Computed values

Crystal, Space group, Theory, Result, measured
Rb2Pt3S4, "Fmmm, orthorhombic", r2SCAN, cell parameter a 6.405 Å; length of lattice vector b 10.92 Å; c 13.08 Å; density 6.423 g/cc; mean nearest-neighbour (NN) spacing 2.626 Å; minimum distance between any two atoms 2.355 Å, "a = 6.39, b = 10.84, c = 13.3 Å (diffraction, on the paper's own axes)"
YScAlN3, "P3m1, trigonal", LDA, calculated E_LUMO − E_HOMO 0.000 eV, -